BaCu₂P₂ (#129), neutral barium vacancy defect, 30-atom cell by DFT-r2SCAN → density of electronic states g(E) within roughly 0.4 eV on either side of the Fermi level 0.415 states/eV per atom
zinc aluminate spinel (#227), zirconium atom occupying a zinc lattice site, 1 in 8 by r²SCAN+rVV10 → ΔE_sub 2.15 eV
SnSi₃(010) slab (#44), 19.8 Å film, hydrogen-capped by DFT-HSE06 → slab thickness between the outermost non-H nuclei 17.50 Å, minimum interatomic distance excluding H atoms 2.361 Å
YMn₂Ga₄(101) slab (#139), 12.1 Å film by HSEsol → calculated E_gap 0.00 eV
HfZrBi (Pnma) by DFT-PBEsol → ΘD (elastic) 222.5 K
ZrTe (P-6m2), Sc substituting for Zr, 1 in 18 by rMS-RPBEl (remark: doubtful: it includes the strain energy of another functional's geometry) → ΔE_sub -0.33 eV
magnesium orthosilicate (Mg₂SiO₄) (#164) by PBEsol0 → elastic modulus C44 85.76 GPa, ν (Hill average) 0.256, vL (polycrystal) 8.387 km s⁻¹, polycrystalline shear wave velocity 4.800 km s⁻¹, ΘD (elastic) 731.6 K; vs experimental value: Mg2SiO4 (Pnma): Poisson's ratio = 0.238 (300 K, isotropic average from elastic moduli); Mg2SiO4 (forsterite, Pnma): Debye temperature = 760 K (single crystal, from elastic constants); Mg2SiO4 (olivine, Pnma): longitudinal speed of sound = 8.593 km/s; Mg2SiO4 (α (olivine), Pnma): transverse speed of sound = 4.99 km/s (polycrystal, 298 K, ultrasonic)
TaMoO₄ (#109) by DFT-PBEsol → bulk modulus B 271 GPa
Sc₃Cu₂Zn (#164), neutral interstitial oxygen atom, 36-atom cell by SOGGA → density of electronic states g(E) within roughly 0.4 eV on either side of the Fermi level 0.853 states/eV per atom
rocksalt chromium nitride (#225), hafnium atom occupying a chromium lattice site, 6.25% Hf by DFT-PBEsol (remark: not the ground state) → density of electronic states g(E) within roughly 0.4 eV on either side of the Fermi level 0.910 states/eV per atom, near-EF spin polarization 49.62 %, net μ_spin per cell 30.4 μB, largest atomic spin magnetic moment 2.059 μB
In₄SiGeO₂ (#5) by DFT-r2SCAN (remark: doubtful: the average over energy may be far from the value at the Fermi level itself, and can even change the other way) → density of electronic states g(E) within roughly 0.4 eV on either side of the Fermi level 0.124 states/eV per atom
BaMgAu (#129) by OFR2 → density of electronic states g(E) within roughly 0.2 eV on either side of the Fermi level 0.720 states/eV per atom
BaRu₄Sb₁₂ (#204) by DFT-PBEsol → length of lattice vector a 9.305 Å; vs experimental value: a = 9.315 Å (powder, X-ray diffraction)
CaCoO (#131) by PBEsol+DMFT → largest local d moment surviving at long times in the paramagnet 1.127 μB, maximum instantaneous local moment of a d shell 1.448 μB
TaNb₂W₂Mo(100) slab (#65), 9.6 Å film by DFT-PBEsol → workfunction 3.98 eV
MgBe₂N₂(101̄1) slab (#164), 13.6 Å film by HISS → calculated Eg^dir 4.121 eV